First-principles data

| crystal | symmetry | theory | remark | result | lab value |
|---|---|---|---|---|---|
| K4BrCl3 | Im-3m | PBEsol | - | mean electronic relative permittivity 2.764; long-wavelength refractive index (mean over directions) 1.663; birefringence (extraordinary less ordinary index) 0.000 | - |
| tetragonal TiBaO3 | - | PBEsol | - | mean electronic relative permittivity 6.206; long-wavelength refractive index (mean over directions) 2.491 | electronic permittivity = 5.76 (approximate, square of visible refractive index 2.4), refractive index = 2.4 (perovskite) |
| α-quartz GeO2 | P3_121, #152 | PBEsol | - | mean electronic relative permittivity 3.176; long-wavelength refractive index (mean over directions) 1.782; birefringence (extraordinary less ordinary index) 0.031 | refractive index = 1.708 (crystalline, 4-coordinated Ge, at 589 nm, mean over crystal directions if anisotropic), size of the birefringence = 0.04 (hexagonal); GeO2 (P42/mnm): electronic permittivity = 4.4 (along c) |
| BaSr2HfTi2O9 | P-3m1 | PBE | - | mean electronic relative permittivity 5.639; long-wavelength refractive index (mean over directions) 2.375; birefringence (extraordinary less ordinary index) -0.008 | - |
| scheelite-type VYO4 | - | PBE | - | mean electronic relative permittivity 4.967; long-wavelength refractive index (mean over directions) 2.229; birefringence (extraordinary less ordinary index) -0.109 | VYO4 (I41/amd): size of the birefringence = 0.2268 (single crystal, at 589 nm, positive uniaxial); VYO4 (tetragonal, I41/amd): refractive index = 2.1 (single crystal, average index) |
| ordered Mg0.75Zn0.25Te | P-43m, #215 | PBE | - | mean electronic relative permittivity 6.225 | - |
| tetragonal MoMgSr2O6 | - | PBEsol | - | mean electronic relative permittivity 4.865; long-wavelength refractive index (mean over directions) 2.206; birefringence (extraordinary less ordinary index) 0.011 | - |
| ScLu2YO6 | R3, #146 | PBEsol | - | mean electronic relative permittivity 4.202; long-wavelength refractive index (mean over directions) 2.050; birefringence (extraordinary less ordinary index) -0.124 | - |
| M'-TaLuO4 | P2/c, #13 | PBEsol | - | mean electronic relative permittivity 4.809; long-wavelength refractive index (mean over directions) 2.193 | electronic permittivity = 4.18 (M'-type fergusonite, P2/a, ceramic, 300 K, infrared reflectivity fit) |
| vacancy-ordered double perovskite Cs2SnCl6 | Fm-3m | PBEsol | - | mean electronic relative permittivity 2.991; long-wavelength refractive index (mean over directions) 1.730; birefringence (extraordinary less ordinary index) 0.000 | refractive index = 1.672 (cubic, at 589 nm) |
| IrSbS | Pmn21 | LDA | doubtful | mean electronic relative permittivity 16.20; long-wavelength refractive index (mean over directions) 4.025 | - |
| Sr2TeS | P4/mmm | PBEsol | - | mean electronic relative permittivity 5.583; long-wavelength refractive index (mean over directions) 2.363 | - |